Calculated properties

Calculations on WHf3O8 [Immm, No. 71] with BLYP yield an average DOS within approximately ±0.4 eV of the Fermi level of 0.515 states/eV per atom.

In experiments on GaAl2N3 (alloy, P63mc), the band gap is 4.87 eV (film, optical transmittance and reflectance). With GGA-PBEsol, we obtain for GaAl2N3 [I-4m2] a calculated band gap Eg of 3.15 eV.

Measurements on SiC (3C, F-43m) find a formation enthalpy of -62.7 kJ/mol (298 K). With HSE06 hybrid DFT, we obtain for SiC [Pnnm, No. 58] (remark: doubtful: it includes the strain energy of another functional's geometry) a formation enthalpy of 0.09 eV atom⁻¹.

With PET-OMAD-S (machine-learned potential), we obtain for Ga2TiMg [P4/mmm, No. 123] (under uniaxial strain of +0.8% in the [001] direction) a frequency of the lowest Γ-point optical mode (negative values denote imaginary frequencies) of 143.1 cm^-1.

With SG4, we obtain for Ga3BP4 [Amm2, No. 38] (remark: doubtful) a me* of 0.40 mₑ.

With GGA-PBEsol, we obtain for Al2GaIn2As5 [Imm2, No. 44] a frequency of the lowest Γ-point optical mode (negative values denote imaginary frequencies) of 45.70 cm^-1, a mean κ_lat (T = 300 K) of 15.30 W/(m·K) and an average lattice thermal conductivity of the isotopically pure crystal at 300 K of 15.35 W/(m·K).

With GGA-PBEsol, we obtain for NbTa2N3 [Ima2, No. 46] (remark: without LO-TO splitting) a highest-frequency Γ mode without LO–TO splitting of 701 cm^-1.

Calculations on CuRhIr2 [I-4m2, No. 119] with GGA-PBEsol yield a frequency of the lowest Γ-point optical mode (negative values denote imaginary frequencies) of 141.7 cm^-1, a basal-plane resistivity due to electron-phonon scattering at 300 K of 9.256 μΩ cm, a phonon resistivity ρph parallel to c at T = 300 K of 28.70 μΩ cm, a λep of 0.358 and an electron MFP at 300 K of 6.072 nm.

With r2SCAN meta-GGA, we obtain for AlGe2Sb [I-42d, No. 122] ((001)-plane biaxial strain: +0.8%) a calculated min. direct gap of 0.523 eV.

Calculations on Ba2TiPdO6 [Fm-3m] (on the lattice of Ba2ZrPdO6) with HSE06 hybrid DFT yield a calculated min. direct gap of 1.813 eV.

When In2SrO4 (Pnma) is measured, the band gap is 3.6 eV (tunnel structure). With HSE06 hybrid DFT, we obtain for CaFe2O4-type In2SrO4 a calculated band gap Eg of 3.49 eV.

Calculations on GaSH [P-6m2, No. 187] with SG4 yield an average DOS within approximately ±0.2 eV of the Fermi level of 0.297 states/eV per atom and an average Fermi velocity of 7.177 10⁵ m/s.